First-principles data

## FeIrPt6 (I4/mmm), (100) surface, 7.7 Å film
HISS results
remark: doubtful: it includes the strain energy of another functional's geometry
surface formation energy: 2.39 J/m2

## Ag₁₄MnAu (P1̄)
GGA-PBEsol results
DOS within ~0.4 eV of E_F: 0.312 states/eV per atom
spin polarization around the Fermi energy: -16.20 %
largest on-site spin moment: 4.119 μB
formation energy referenced to the C2/m phases of Ag₇Au and Ag₇Mn: -7.921 meV per atom

## Ca2Zn2SiGe (P-6m2), (11-20) surface, 6.3 Å film
DFT-LDA results
remark: doubtful: it includes the strain energy of another functional's geometry
surface formation energy: 1.32 J/m2

## ZrTiO4 (I41md), neutral O vacancy (next to 2 Ti and 1 Zr), 36-atom cell
HSE06 hybrid DFT results
calculated largest eigenvalue gap in the neighborhood of the Fermi level: 3.160 eV
calculated energy of the lowest unoccupied state relative to the highest occupied state: 0.254 eV
total spin magnetic moment of the cell: 2 μB
largest on-site spin moment: 0.617 μB
measured: undoped ZrTiO4 (alloy, Pbcn): band gap = 3.65 eV (diffuse reflectance at room temperature)

## TiN₃Cl₃ (P1̄), substitutional O on the Cl site (site 3 of 3), 16.7% O
r2SCAN+D3(BJ)-ATM results
total spin magnetic moment of the cell: 1 μB
largest on-site spin moment: 0.242 μB

## RbKAgP (P2₁/m), neutral K on the Rb site, 32-atom cell
DSH results
calculated largest eigenvalue gap in the neighborhood of the Fermi level: 2.376 eV
calculated energy of the lowest unoccupied state relative to the highest occupied state: 2.376 eV

## CaIrGa₄ (Pmma), substitutional Ge on the Ga site (next to 2 Ca, 8 Ga and 2 Ir), 1 in 16
r2SCAN+SOC results
remark: doubtful: it includes the strain energy of another functional's geometry
energy of substitution: 0.30 eV

## Ir₂O₂F₃(001) surface (C2/c), 10.8 Å film
SevenNet-0 (machine-learned potential) results
surface formation energy: 0.89 J/m2

## tin selenide (P2₁/m), two-dimensional structure, 2 layers
DFT-LDA results
remark: doubtful: the cells may differ in a second way, such as a distortion that only some of them made, so their differences needn't come from the stated change
VBM depth below vacuum: 4.50 eV
measured: SnSe (orthorhombic (GeS-type, Pnma)): ionisation energy = 4.92 eV ((100) face, XPS secondary cut-off)

## ZrTi₂Se₆ (C2/m), two-dimensional structure, 2 layers
HSE06+D3(BJ) results
remark: doubtful
calculated lowest direct bandgap: 0.516 eV

## Pt₄NiAg(101) surface (P4/mmm), 10.7 Å film
GGA-PBEsol results
net magnetic moment μ: 0.26 μB per atom

## Sc₃CuZn₃Si₂(101̄0) surface (P6̄2m), 5.5 Å film
HSE06 hybrid DFT results
remark: doubtful: it includes the strain energy of another functional's geometry
surface formation energy: 1.76 J/m2

## La₂PtPd₃Al₄ (P4̄m2), substitutional Si on the Al site (site 2 of 3), 1 in 16
HSE06 hybrid DFT results
DOS within ~0.4 eV of E_F: 0.572 states/eV per atom

## MnI2O6 (P21), N substituting for O (site 6 of 6), 4.17% N
r2SCAN meta-GGA results
remark: not the ground state
calculated largest eigenvalue gap in the neighborhood of the Fermi level: 1.029 eV
calculated energy of the lowest unoccupied state relative to the highest occupied state: 0.531 eV

## Ni3Sn-type UPt₃(0001) surface, 9.9 Å film
GGA-PBEsol results
DOS within ~0.2 eV of E_F: 1.762 states/eV per atom
spin polarization around the Fermi energy: 80.06 %
largest on-site spin moment: 1.605 μB

## tantalum disulfide (R3̄m)
HSEsol results
DOS within ~0.4 eV of E_F: 0.379 states/eV per atom

## CsBeBr₃(010) surface (Cmc2₁), 14.2 Å film
r2SCAN meta-GGA results
mean nearest-neighbor separation: 2.470 Å
minimum distance between any two atoms: 2.134 Å

## Co₃CuAl (P2/m)
EAM (force field) results
polycrystalline transverse sound velocity: 2.463 km s⁻¹
θ_D from elastic constants: 357.9 K

## PdAuNiSn₂ (P3m1), substitutional Bi on the Sn site (next to 3 Ni and 3 Pd), 1 in 12
r2SCAN meta-GGA results
DOS within ~0.4 eV of E_F: 0.357 states/eV per atom

## Cd2Zn4STe5 (Cm)
HSE06 hybrid DFT results
calculated VBM–CBM gap: 1.70 eV

## ScZrZn₂(010) surface (Cmcm), 14.0 Å film
DFT-LDA results
workfunction: 4.16 eV

## Ni₂GaGeO₆ (R3), neutral vacancy on the Ni sublattice (site 1 of 2), 40-atom cell
GGA-PBEsol results
DOS within ~0.4 eV of E_F: 0.252 states/eV per atom
spin polarization around the Fermi energy: 47.62 %
total spin magnetic moment of the cell: 7.968 μB
largest on-site spin moment: 1.127 μB

## Pd₂NiAu(101̄0) surface (R3̄m), 7.9 Å film
GGA-PBEsol results
calculated VBM–CBM gap: 0.00 eV

## Ta₄InSe₄S₄(001) surface (F4̄3m), 10.4 Å film
PET-MAD-S 1.6 (machine-learned potential) results
surface formation energy: 0.27 J/m2

## LaTaO4 (I41/a), (101) surface, 14.6 Å film
HSE06 hybrid DFT results
CBM depth below vacuum: 0.91 eV

## CaMnCl₆ (C2)
BEEF-vdW results
net magnetic moment μ: 0.38 μB per atom

## WReTe₄ (P1̄), two-dimensional structure, 2 layers
HSE06+D3(BJ) results
calculated VBM–CBM gap: 0.00 eV

## Heusler ScPd₂Sn (Fm3̄m), substitutional W on the Sc site, 1 in 8
r2SCAN meta-GGA results
DOS within ~0.4 eV of E_F: 0.428 states/eV per atom

## K₂As₃ (Fmmm), substitutional Rb on the K site (8-fold site), 1 in 12
r2SCAN meta-GGA results
calculated largest eigenvalue gap in the neighborhood of the Fermi level: 0.616 eV
calculated energy of the lowest unoccupied state relative to the highest occupied state: 0.616 eV

## ScIn2GaO6 (Cm), neutral In vacancy (site 2 of 2), 30-atom cell, from the pure elements
GGA-PBEsol results
formation energy E_f: 8.23 eV

## GaAlS₂Se (Cm)
PBEsol+D3(BJ) results
CBM effective mass: 0.24 m_0

## Ta₃VN₄ (P6̄m2), neutral vacancy on the vanadium sublattice, 32-atom cell
MS-B86bl results
remark: doubtful: the moment doesn't fit the electron count, so bands are partly filled on this k-mesh
total spin magnetic moment of the cell: 1.956 μB
largest on-site spin moment: 0.700 μB